Computed values

| Formula | Symmetry | Case | Theory | Remark | Result | experimental value |
|---|---|---|---|---|---|---|
| orthorhombic intermetallic NiFe | Cccm | (0 0 1) slab, 6.2 Å thick | RPBE | - | net magnetic moment μ 1.78 μB/atom | - |
| monoclinic GeSi₅ | C2/m | substitutional phosphorus impurity at the silicon site (site 2 of 5), 1 in every 30 substituted | PET-OMAD-S (machine-learned potential) | - | substitution energy 0.07 eV | - |
| tetragonal Ta₂Se (tantalum selenide) | P4/nmm | - | r²SCAN+D3(BJ) | - | length of lattice vector a 3.366 angstrom; cell length c 9.925 angstrom | a = 3.375, c = 9.832 Å |
| MoSeTe | P-3m1 | sheet, 2 layers | PBE+SOC | - | electron affinity χ 4.36 eV | - |
| BiTaS2Se2 | Cm | sheet, 1 layer | rSCAN | - | density of states N(E) averaged over approximately EF ± 0.2 eV 0.244 states/eV per atom | - |
| orthorhombic SiCO₄ | C222₁ | - | PBEsol | without LO-TO splitting | top zone-centre optical mode 1201 1/cm | - |
| tetragonal intermetallic Ni₂AuSn | P4/mmm | substitutional cadmium impurity at the tin site, 1 in every 8 substituted | SevenNet-l3i5 (machine-learned potential) | - | substitution energy 0.18 eV | - |
| matlockite-type SrFCl | P4/nmm | (100) surface, 4.2 Å film | PBE | - | γ_surf 0.22 J/m^2 | - |
| PtNiSi2 | P4mm | - | optB88-vdW | - | density of states N(E) averaged over approximately EF ± 0.4 eV 0.258 states/eV per atom | - |
| rock-salt SnSe | Fm-3m | (1 1 0) slab, 6.3 Å thick | PBE | doubtful: it includes the strain energy of another functional's geometry | γ_surf 0.43 J/m^2 | - |
| rhombohedral TaMoCN | R3m | substitutional germanium impurity at the carbon site, 1 in every 7 substituted | PBEsol | - | length of lattice vector a 3.156 angstrom; cell length c 15.46 angstrom; average distance from the dopant site to its 6 nearest neighbors 2.505 angstrom; relative change in volume per atom 4.369 % | - |
| theta-Al₂O₃ | - | (1 0 0) slab, 17.2 Å thick | PBEsol | - | VBM depth below vacuum 6.87 eV | - |
| monoclinic In₂GaAlO₆ (indium gallium aluminum oxide) | Cm | substitutional cadmium impurity at the indium site (4-fold site), 1 in every 6 substituted | HSEsol | - | calculated maximum bandgap in the neighbourhood of the Fermi energy 2.486 eV; calculated ε(lowest unoccupied) − ε(highest occupied) 0.479 eV; net spin magnetization integrated over the cell 1 μB; largest local magnetic moment (spin contribution) 0.337 μB | - |
| trigonal HfZr₃Se₈ (hafnium zirconium selenide) | P-3m1 | free-standing 2D crystal, N = 3 layers | HSE06@PBE | - | electron affinity χ 4.85 eV | - |
| hexagonal Mg₂PCl | P-6m2 | (11-20) slab, 11.2 Å thick | LDA | - | electron affinity χ 3.79 eV | - |
| hexagonal TaNbS₂Te₂ | P-6m2 | substitutional bromine impurity at the tellurium site, 25% Br doping | r²SCAN+D3(BJ)-ATM | doubtful | density of states N(E) averaged over approximately EF ± 0.4 eV 0.613 states/eV per atom | - |
| B27 TiSi | - | (1 0 0) slab, 13.1 Å thick | PBEsol | - | density of states N(E) averaged over approximately EF ± 0.2 eV 0.556 states/eV per atom | - |
| PbCd4S5 | C2/m | (010) surface, 3.9 Å film | PBE0@PBE | - | VBM depth below vacuum 6.58 eV | - |
| hcp Ag | P63/mmc | - | PET-OMAD-S (machine-learned potential) | - | V/N 16.6 Å³/atom | volume = 17.81 Å³/atom (diffraction) |
| rhombohedral Mg₃ZnSe₄ (magnesium zinc selenide) | R-3m | (11-20) slab, 5.7 Å thick | PBEsol | - | γ_surf 0.87 J/m^2 | - |
| monoclinic Al₂PSb | Cm | - | PET-MAD-S 1.6 (machine-learned potential) | - | maximum phonon frequency at Γ (simulation cell) 409.8 1/cm | - |
| rhombohedral RbCd₄As₃ (rubidium cadmium arsenide) | R-3m | (11-20) slab, 4.5 Å thick | PBE | - | electron affinity χ 2.60 eV | - |
| orthorhombic Al₃P₂As | Imm2 | substitutional gallium impurity at the aluminum site (next to 1 As and 3 P), 1 in every 15 substituted | HSE06@PBE | - | calculated maximum bandgap in the neighbourhood of the Fermi energy 2.111 eV; calculated ε(lowest unoccupied) − ε(highest occupied) 2.111 eV | - |
| rhombohedral PbSnSSe | R3m | - | PBEsol | without LO-TO splitting | top zone-centre optical mode 185 1/cm | - |